Calculated properties

Crystal & Space group & Case & Functional & Remark & Result & measured \\
\hline
TlGeP & P3m1, #156 & - & DFT (LDA) & without LO-TO splitting & highest Γ-point phonon frequency 353 cm⁻¹ & - \\
AlGa2PAs2 & I-4m2, #119 & - & r2SCAN+D4 & without LO-TO splitting & highest Γ-point phonon frequency 400 cm⁻¹ & - \\
AlSeCl7 & P1, #1 & at 4 GPa & vdW-DF3-opt1 & - & theoretical Eg 2.8 eV & - \\
In3Al2P2As3 & R3m & -1% biaxial strain in the (0001) plane & EV93 & - & theoretical direct gap Eg,dir 1.010 eV & - \\
Au4SnSiBi4 & Pm, #6 & - & DFT (PBEsol) & - & lowest optical phonon frequency at Γ (imaginary shown as negative) 11.58 cm⁻¹ & - \\
LaCuOS & P4/nmm & at 5 GPa & DFT (r2SCAN) & - & static k value 18 & - \\
In2B2PAs3 & Cm, #8 & - & DFT (r2SCAN) & - & volume 20 Å³ per atom & - \\
lutetium cobalt germanide (LuCo2Ge2) & I4/mmm, #139 & - & DFT (LDA) & - & near-Fermi-level density of states (DOS, window half-width ≈ 0.2 eV) 0.603 states/eV per atom & - \\
WC-type molybdenum monophosphide & - & +1.5% biaxial strain in the (11-20) plane & DFT (LDA) & without LO-TO splitting & highest Γ-point phonon frequency 409 cm⁻¹ & unstrained MoP (P-6m2): highest zone-centre phonon = 409 cm⁻¹ (single crystal, Raman at room temperature) \\
Tl2HSI & P4mm, #99 & - & r2SCAN+SOC & - & volume 30 Å³ per atom & - \\
GaN & R3m & at 7.5 GPa & hybrid DFT (HSE06) & - & volume 11 Å³ per atom & GaN (P63mc) at ambient pressure: volume = 11.52 Å³/atom (diffraction) \\
ordered Pt5Sn0.5Ge0.5 & P-1, #2 & - & DFT (r2SCAN) & - & near-Fermi-level density of states (DOS, window half-width ≈ 0.4 eV) 0.763 states/eV per atom & - \\
lanthanum yttrium palladium oxide (LaY3Pd4O10) & Pm, #6 & +2.4% biaxial strain in the (001) plane & DFT (r2SCAN) & without LO-TO splitting & highest Γ-point phonon frequency 587 cm⁻¹ & - \\
Li3MoO3F3 & R3 & +2% biaxial strain in the (0001) plane, other dimensions held & DFT (PBEsol) & - & static k value 12 & - \\
lanthanum aluminum selenide (LaAlSe2) & Pmn21, #31 & - & DFT (r2SCAN) & - & heat of formation -1.5 eV per atom & - \\
zirconium tantalum niobium oxide (Zr2Ta3Nb3O12) & P1, #1 & - & r2SCAN+D3(BJ)-ATM & doubtful: it includes the strain energy of another functional's geometry & heat of formation -2.9 eV per atom & - \\